Calculated properties

Q: What does r2SCAN+rVV10 give for monoclinic La4RhTe3 (P2/c) (remark: the magnetic order is undecided)?
A: The magnetization M is 0.12 μ_B/atom.

Task: estimate the HSEsol result for monoclinic PbHg7Zn24Se32 (Cm).
Answer: calculated bandgap 1.28 eV

Task: estimate the DFT-r2SCAN result for a (331)-oriented cubic Mn2VAl surface (Fm-3m).
Answer: WF 3.97 eV

Task: estimate the r2SCAN+U+rVV10 result for the (21-34) surface of Li3CuF6 (R-3).
Answer: γ_surf 0.76 J/m^2

Task: estimate the RPBE result for a (111)-oriented orthorhombic Y2CuSi3 surface (Fmmm).
Answer: E_ads(N) from RPBE -0.79 eV

Q: What does DFT-HSE06 give for SrLaAlO4 (I4mm)?
A: The ΔHf is -3.26 eV atom⁻¹.

Q: What does DFT-r2SCAN give for cubic Ni2HfGa (Fm-3m)?
A: The volume is 13.6 Å³ per atom.
In the lab, it shows a volume of 13.81 Å³/atom (diffraction).

Q: What does DFT-r2SCAN give for tetragonal Hf2Ta3Si4 (P41212)?
A: The D_calc is 11.50 g cm⁻³, the energy above the convex hull of competing phases is -60 meV per atom, the energy of cohesion is 6.94 eV atom⁻¹ and the N(EF) is 0.36 per eV per atom.

Task: estimate the DFT-r2SCAN result for a (210)-oriented orthorhombic NiPdGe surface (Pnma) (spin polarisation off).
Answer: WF 4.90 eV

Q: What does DFT-r2SCAN give for a (210)-oriented orthorhombic Ga4SnO7 surface (Pmn21)?
A: The γ_surf is 0.79 J/m^2.

Task: estimate the DFT-r2SCAN result for tetragonal NaZnP (P4/nmm).
Answer: D_calc 3.55 g cm⁻³, energy above the convex hull of competing phases 21 meV per atom and energy of cohesion 2.51 eV atom⁻¹

Task: estimate the DFT-r2SCAN result for monoclinic InSb2S4I (C2/m) (temperature: 300, carriers: holes, doping: 19).
Answer: AMSET peak σS² along the most favorable axis divided by σS² along the least favorable axis at equal p-type doping and 300 K 2.7, p-type zT_max at 300 K for an assumed κ_lat 0.29, deformation potential constant for holes 2.5 eV and AMSET input high-frequency relative permittivity 8.9

Task: estimate the r2SCAN+U result for monoclinic CoTiAs2O6 (C2/c).
Answer: ΔHf -1.87 eV atom⁻¹

Task: estimate the r2SCANh result for triclinic MgBe15Si16As16P16 (P1).
Answer: calculated bandgap 1.81 eV

Task: estimate the HSEsol result for monoclinic Cs7BaHg4Ge4Te16 (C2).
Answer: magnetization M 0.00 μ_B/atom

Task: estimate the optB88-vdW result for monoclinic MnSn2I6 (C2/m).
Answer: D_calc 5.42 g cm⁻³ and energy above the convex hull of competing phases 19 meV per atom